Simulation summary

Compound & Space group & System & Theory & Result & experiment \\
\hline
Al & Fm-3m & +2.25% shear strain between [001] and [110] & TM & D(E) averaged from about 0.2 eV below to about 0.2 eV above E_F 0.376 states/eV per atom; mean carrier speed at the Fermi energy 14.51 10⁵ m/s; direction-averaged ω_p 12.17 eV; directionally averaged resistivity–mean free path product 5.225 10⁻¹⁶ Ω m²; E(ε) − E(0) 1.331 meV/atom; shear stress component 1.290 GPa & unstrained Al (Fm-3m): plasma energy = 14.76 eV (Drude parameter), product of resistivity and mean free path = 7.6 10⁻¹⁶ Ω m² (single crystal, by Fuchs' model, residual resistivity against thickness) \\
ordered MgS0.5Se0.5 & R-3m, #166 & -0.5% (0001) biaxial strain & HSE & atomic volume 18.7 A^3/atom & - \\